DFT results

Crystal	Space group	System	Theory	Remark	Result	measured
tantalum tungsten nitride TaWN	#160	1:1 superlattice	r2SCAN+rVV10	-	density of electronic states g(E) within roughly 0.4 eV on either side of the Fermi level 0.441 states/eV per atom	-
intermetallic Ag<sub>3</sub>Au<sub>3</sub>InSn	#187	3:3 superlattice	DFT-LDA	doubtful: it includes the strain energy of another functional's geometry	ΔE<sub>f</sub> -0.08 eV atom⁻¹	-
rock-salt HfN	Fm-3m	-	DFT-LDA	-	density of electronic states g(E) within roughly 0.4 eV on either side of the Fermi level 0.289 states/eV per atom	-
titanium sulfide TiS<sub>2</sub>	-	2D sheet	PBE+D3(BJ)	-	electron work function 5.71 eV	-
InSb-I	-	-	DFT (r2SCAN)	-	V/N 35.2 Å³ per atom	volume = 33.98 Å³/atom (diffraction)
ordered AlTe<sub>0.5</sub>Se<sub>0.5</sub>	-	2D sheet, 2L, θ = 180°, Se atop Te	PBE+D3(BJ)	-	interlayer binding energy of the bilayer 0.185 J m-2	-
intermetallic NiPtFe<sub>2</sub>	#123	2:2 superlattice	LDA (VWN)	-	density of electronic states g(E) within roughly 0.4 eV on either side of the Fermi level 0.924 states/eV per atom; degree of spin polarisation around E<sub>F</sub> -46.45 %; largest local magnetic moment (spin contribution) 2.795 μB	-
lead bromide PbBr<sub>2</sub>	-	2D sheet, bilayer, 0° twist, Br atop Pb	HSE06@PBE	-	CBM depth below vacuum 4.01 eV	-
matlockite-type BaFBr	-	-	DFT (PBE)	-	calculated density 5.006 g/cm³; average nearest-neighbor distance 2.941 angstrom; length of lattice vector a 4.541 angstrom; lattice constant c 7.601 angstrom; average distance from Br to its 18 nearest neighbors 3.846 angstrom	density = 4.96 g/cm³ (291 K), a = 4.508, c = 7.441 Å (PbFCl type, single crystal, X-ray diffraction)
BiOCl	#129	-	GW (G₀W₀@PBE)	-	computed VBM–CBM gap 3.60 eV	band gap = 3.4 eV
zinc blende Si<sub>0.5</sub>Ge<sub>0.5</sub>	-	1:1 superlattice	LAK	-	V/N 22.2 Å³ per atom	-
WGeSi	#107	-	MACE-MPA-0 (machine-learned potential)	-	shear modulus (VRH average) 149.8 GPa; Young's modulus (Voigt–Reuss–Hill average) 364.1 GPa; single-crystal elastic constant C11 388.1 GPa; single-crystal elastic constant C12 154.4 GPa; single-crystal elastic constant C13 107.2 GPa; single-crystal elastic constant C33 409.2 GPa	-
Ni<sub>2</sub>Pd<sub>2</sub>CoMnFe<sub>2</sub>	#47	1:1 superlattice	LAK	-	density of electronic states g(E) within roughly 0.4 eV on either side of the Fermi level 0.542 states/eV per atom; degree of spin polarisation around E<sub>F</sub> -53.92 %; largest local magnetic moment (spin contribution) 3.726 μB	-
CoNiSi2Ge2	P4/mmm	2 + 2 superlattice	PET-OMat-S (machine-learned potential)	-	V/N 14.1 Å³ per atom	-
h-ScN	#194	-	DFT (PBE)	doubtful: it includes the strain energy of another functional's geometry	ΔE<sub>f</sub> -1.88 eV atom⁻¹	ScN (Fm-3m): formation enthalpy = -285 kJ/mol (298 K)
Ga<sub>3</sub>SbAs<sub>2</sub>	#156	-	DFT (PBE)	-	ΔE<sub>f</sub> -0.25 eV atom⁻¹	-